Calculated properties

NbCrF6 in I4/mmm; r2SCAN+U; V/N: 17.2 Å³ per atom [experiment: volume = 16.22 Å³/atom (293 K, diffraction)]
Sb2O5 (antimony pentoxide) in C2/c; r2SCANh; V/N: 11.4 Å³ per atom [experiment: volume = 11.37 Å³/atom (diffraction)]